First-principles data

At the r2SCAN meta-GGA level, In3Al2As5 (Cm) (-1.5% biaxial strain in the (001) plane) shows a lattice constant a of 13.68 Å, a lattice constant b of 4.127 Å, a lattice constant c of 10.30 Å, a density of 5.016 g/cm³, a mean distance to the nearest neighbour of 2.514 Å and a shortest distance from In to its first shell of neighbours of 2.603 Å.
At the DFT (PBEsol) level, orthorhombic O3 Sr1 Ti1 (Amm2) (+1.6% uniaxial strain along [100]) shows a lattice constant a of 3.955 Å, a lattice constant b of 5.492 Å, a lattice constant c of 5.493 Å, a density of 5.107 g/cm³, a mean distance to the nearest neighbour of 2.084 Å and a mean transverse strain of -0.415 %. Experiment gives unstrained O3 Sr1 Ti1 (isometric, Pm-3m) a density of 5.13 g/cm³ (single crystal).
According to DFT (PBE), orthorhombic Ni1 Sn1 Y1 (Pnma) has a lattice constant a of 7.145 Å, a lattice constant b of 4.464 Å and a lattice constant c of 7.688 Å. In the lab, Ni1 Sn1 Y1 (Pnma) shows a = 7.126, b = 4.439, c = 7.674 Å (diffraction, on the paper's own axes).
At the DFT (PBEsol) level, Ni2PAs (P-6m2) shows a lattice constant a of 3.497 Å, a lattice constant c of 4.913 Å, a density of 7.127 g/cm³, a mean distance to the nearest neighbour of 2.352 Å, a shortest distance from Ni to its first shell of neighbours of 2.341 Å and a longest distance from Ni to its first shell of neighbours of 2.542 Å.
According to DFT (PBE), Fe4Co2PtNi (C2/m) (-2% biaxial strain in the (001) plane) has a lattice constant a of 8.746 Å, a lattice constant b of 5.031 Å, a lattice constant c of 4.498 Å, a density of 10.53 g/cm³, a mean distance to the nearest neighbour of 2.496 Å and a shortest distance from Co to its first shell of neighbours of 2.496 Å.
According to DFT-LDA, trigonal As1 In3 P2 (P3m1) (+2% biaxial strain in the (0001) plane) has a lattice constant a of 4.237 Å, a lattice constant c of 20.28 Å, a density of 5.072 g/cm³, a mean distance to the nearest neighbour of 2.556 Å, a shortest distance from In to its first shell of neighbours of 2.535 Å and a longest distance from In to its first shell of neighbours of 2.618 Å.
At the DFT (PBE) level, orthorhombic Nb1 Ru4 Ta2 Ti1 (Cmmm) (at 4 GPa) shows a lattice constant a of 6.576 Å, a lattice constant b of 8.656 Å, a lattice constant c of 4.326 Å, a density of 12.23 g/cm³, a mean distance to the nearest neighbour of 2.686 Å and a shortest distance from Ru to its first shell of neighbours of 2.633 Å.
At the r2SCAN meta-GGA level, tetragonal C3 Nb1 Ta1 Ti1 (I4mm) (+1.6% biaxial strain in the (001) plane) shows a lattice constant a of 3.187 Å, a lattice constant c of 13.20 Å, a density of 8.864 g/cm³, a mean distance to the nearest neighbour of 2.163 Å, a shortest distance from Ti to its first shell of neighbours of 2.170 Å and a longest distance from Ti to its first shell of neighbours of 2.254 Å.